Computed values

- Hg2ZnS2Se in Imm2, #44: DFT (PBEsol) volume per atom 24.3 Å³/atom
- Pb2ZrTiO6 in P4mm, #99: DFT (PBE) lowest zone-center optical phonon frequency (negative if imaginary) 33.27 1/cm, ⟨ε∞⟩ 6.239, n_avg (long-wavelength limit, mean over directions) 2.498, Δn (ne − no) -0.091 [measured: PbZr0.5Ti0.5O3 (alloy, P4mm): refractive index = 2.54 (film, ellipsometry at 633 nm); PbZr0.5Ti0.5O3 (perovskite, P4mm): electronic permittivity = 5.64 (film, spectroscopic ellipsometry)]